DFT results

Crystal & Symmetry & System & measured & Method & Result \\
\hline
hcp Cd & - & at p = 2 GPa & Cd (P63/mmc) at ambient pressure: volume = 21.59 Å³/atom (diffraction) & PBE+D4 & average volume per atom 20.6 A^3/atom \\
L12 AuPd$_3$ & Pm$\bar{3}$m & - & - & PBEsol & density 14.12 g/cm^3; mean nearest-neighbour distance 2.779 Å; length of lattice vector a 3.930 Å; average distance between Pd and its 12 nearest neighbours 2.779 Å; average distance between Au and its 12 nearest neighbours 2.779 Å \\
NiCu3 & P-6m2 & - & Cu0.75Ni0.25 (alloy, Fm-3m): resistivity = 30.6 μΩ cm (polycrystal, 293 K, annealed, nominal composition) & PBEsol & 300 K lattice-scattering resistivity in the basal plane 2.927 μΩ-cm; c-axis electron-phonon resistivity at room temperature 3.986 μΩ-cm; electron-phonon coupling strength λ 0.128; electronic mean free path at room temperature 26.75 nm \\
zinc-blende BeS & - & - & - & r²SCAN & theoretical minimum direct band gap 6.238 eV \\
zinc-blende CdTe & F$\bar{4}$3m & at p = 3 GPa & CdTe (sphalerite, F-43m) at ambient pressure: band gap = 1.5 eV (at Γ) & LAK & theoretical minimum direct band gap 1.366 eV \\
alpha-B & R$\bar{3}$m & -2.4% (10$\bar{1}$0) biaxial strain & unstrained B (black): density = 2.34 g/cm³; unstrained B (α-rhombohedral, R-3m): a = 4.91, c = 12.57 Å & PBEsol & lattice parameter c 12.21 Å; density 2.612 g/cm^3; mean nearest-neighbour distance 1.696 Å; minimum first-shell distance around B 1.633 Å; longest B bond length in the first coordination shell 1.994 Å; strain along the (10$\bar{1}$0) plane normal 0.787 % \\
Mg$_2$CaSb$_2$ & P$\bar{3}$m1 & +1% (0001) biaxial strain & unstrained Mg2CaSb2 (P-3m1): volume = 28.51 Å³/atom (diffraction) & PBEsol & average volume per atom 28.2 A^3/atom \\
Ca2N & R-3m & - & - & PBEsol+D3(BJ) & density of states N(E) averaged over approximately E$_F$ ± 0.2 eV 0.296 states/eV per atom; average Fermi velocity 4.677 10⁵ m/s \\
antifluorite Li$_2$Te & Fm$\bar{3}$m & - & volume = 22.93 Å³/atom (diffraction) & r²SCAN & average volume per atom 23.2 A^3/atom \\
CdZn$_3$Se$_4$ & Cm & - & - & PET-OMAD-S (machine-learned potential) & average volume per atom 23.8 A^3/atom \\
AlRh & P6$_3$/mmc & - & - & PBEsol & Debye temperature derived from elastic moduli 431.0 K \\
LaCuSe2 & R-3m & - & LaCuSe2 (monoclinic, P21/c): density = 6.65 g/cm³ (X-ray) & r²SCAN & density 4.472 g/cm^3; mean nearest-neighbour distance 2.431 Å; length of lattice vector a 4.561 Å; lattice parameter c 22.28 Å; Se-site bond distance averaged over the first neighbor shell 2.235 Å \\